First-principles data

Crystal & Symmetry & System & measured & Method & Remark & Result \\
\hline
MnCo3 & I4/mmm & (100) surface, 3.5 Å film & - & r2SCAN & doubtful: it includes the strain energy of another functional's geometry & γ_surf 1.78 J/m² \\
Zr2N2Te & P63/mmc & Bi substituting for Te, 1 in 6 & - & HSE06 & - & density of states N(E) averaged over approximately EF ± 0.4 eV 0.108 states/eV per atom \\
Ta2NiSi2(100) & C2/m & 8.3 Å thick film & - & PBEsol & - & density of states N(E) averaged over approximately EF ± 0.2 eV 0.736 states/eV per atom \\
WSi2C3 & Imm2 & (010) surface, 14.3 Å film & - & r2SCAN & - & mean nearest-neighbor separation 1.863 Å; film thickness (nucleus to nucleus) 12.95 Å; shortest nearest-neighbor distance 1.759 Å \\
Y2Ir3Ga & R-3m & Zn_Ga, substitution level 1/4 & - & HSE06 & - & density of states N(E) averaged over approximately EF ± 0.4 eV 0.455 states/eV per atom \\
SrAu3 & R-3m & - & - & r2SCAN+SOC & - & calculated bandgap 0.00 eV \\
Sc2S(10-10) & P6_3/mmc & 11.9 Å thick film & - & HSEsol & - & calculated bandgap 0.00 eV \\
Zr2TiTe6 & C2/m & two-dimensional (2D) nanosheet, layer number N = 1 & - & r2SCAN+rVV10 & - & density of states N(E) averaged over approximately EF ± 0.2 eV 0.306 states/eV per atom \\
Ta5As2P3 & P-6m2 & v_Ta^× (site 3 of 3), 30-atom supercell, referenced to the pure elements & - & r2SCAN & - & defect formation enthalpy ΔHf 4.50 eV \\
VWRu6 & P-6m2 & Va_Ru^× (site 1 of 2), 24-atom supercell, referenced to the pure elements & - & r2SCAN & - & defect formation enthalpy ΔHf 2.31 eV \\
Ti4V2C3N3 & P3m1 & O_N (site 2 of 3), 11.1% O doping & - & r2SCAN+rVV10 & - & density of states N(E) averaged over approximately EF ± 0.4 eV 0.405 states/eV per atom \\
In4PSb3 & R3m & (11-20) surface, 6.7 Å film & - & HSE06 & - & electron affinity (EA) 4.27 eV \\
NbFe2In(110) & Fm-3m & 8.6 Å thick film & - & HSE06 & doubtful: this k-mesh is coarse for a metal & WF 4.58 eV \\
YTaN2O & Pmc2_1 & - & YTaN2O (alloy, Pnma): band gap 2.1 eV (diffuse reflectance) & HISS & - & calculated minimum direct band gap 3.263 eV; hole effective mass (harmonic mean over directions) 1.258 m_e \\
MgRh2Al(110) & P4/mmm & 8.5 Å thick film & - & WC & doubtful: it includes the strain energy of another functional's geometry & γ_surf 2.17 J/m² \\
SrAuBi & F-43m & - & SrAuBi (P63/mmc): volume 28.80 Å³/atom (diffraction) & r2SCAN & - & atomic volume 30.3 Å³ per atom \\
LaRhNiGa2 & P4/nmm & (100) surface, 6.4 Å film & - & r2SCAN+rVV10 & - & WF 3.84 eV \\
CoIn6 & P4/mmm & - & - & r2SCAN & - & mass per unit volume 7.701 g cm⁻³; Co–neighbour distance averaged over the 8 closest atoms 2.697 Å \\
SnGeC3Si7 & Cm & - & - & PBEsol & - & ΔHf 0.27 eV per atom \\
Sc5Ga2Te & Fmmm & Si_Ga, substitution level 1/8 & - & HSE06 & - & substitutional energy -0.47 eV \\
2H-ScCuO2 & - & Re_Sc, 25% Re doping & - & PBEsol+SOC & doubtful: the moment doesn't fit the electron count, so bands are partly filled on this k-mesh & total spin moment ms of the cell 1.691 μ_B; maximum spin magnetic moment on a single atom 1.475 μ_B; largest single-atom μ_orb (magnitude) 0.098 μ_B \\
nickel diphosphide (NiP2) & Pnnm & Ag_Ni, 25% Ag doping & - & HSE12 & - & density of states N(E) averaged over approximately EF ± 0.4 eV 0.242 states/eV per atom \\
HfV2O6(110) & C2/m & 12.9 Å thick film & - & PBEsol & - & total magnetic moment per atom 0.22 Bohr magnetons per atom \\
SrReSi & P4/nmm & - & - & HSE06 & - & density of states N(E) averaged over approximately EF ± 0.4 eV 0.599 states/eV per atom \\
TiVNi2Si3Ge & C2/m & - & - & PBEsol & - & density of states N(E) averaged over approximately EF ± 0.4 eV 0.626 states/eV per atom \\
Pt3Pd3Ge2Si & P-6 & - & - & HSE06 & - & density of states N(E) averaged over approximately EF ± 0.4 eV 0.157 states/eV per atom; G_VRH 52.51 GPa; Young's modulus E in the Hill approximation 144.7 GPa; C11 265.2 GPa; C12 179.6 GPa; C13 176.2 GPa \\
Sc2ZnAl3 & Pmm2 & v_Sc^× (next to 10 Al, 2 Sc and 2 Zn), calculated in a cell of 36 atoms & - & r2SCAN & - & density of states N(E) averaged over approximately EF ± 0.4 eV 0.490 states/eV per atom \\
Fe3Pb2Ge & P-6m2 & - & - & PBEsol & - & total magnetic moment per atom 1.00 Bohr magnetons per atom \\
Ge3C & Imm2 & (100) surface, 9.3 Å film & - & HSE06 & - & density of states N(E) averaged over approximately EF ± 0.2 eV 0.311 states/eV per atom \\
Mg4AgIn5 & - & film with its surfaces parallel to the (110) planes, thickness ≈ 9 Å, Cd substituted for the outermost In & - & HSE06 & - & WF 3.91 eV \\
SbSeCl & P2_1/m & Se_Cl^×, 24-atom supercell, referenced to the pure elements & - & HSE06+D3(BJ) & doubtful: it includes the strain energy of another functional's geometry & defect formation enthalpy ΔHf 1.57 eV \\
boron monoselenide (BSe) & Fmm2 & two-dimensional (2D) nanosheet, 4-layer-thick film & - & PET-MAD-S 1.6+D3(BJ) (machine-learned potential) & - & cleavage energy 0.33 J/m² \\